r2SCAN0 predicts that Ta2O5 [Pbam] has a theoretical direct gap Eg,dir of 5.566 eV. Measurements on Ta2O5 (Amm2) find a band gap of 4.0 eV (powder, diffuse reflectance).
evGW0@PBEsol gives V2MoO8 [Cmm2] (-0.75% uniaxial strain along [100]) a theoretical direct gap Eg,dir of 2.947 eV.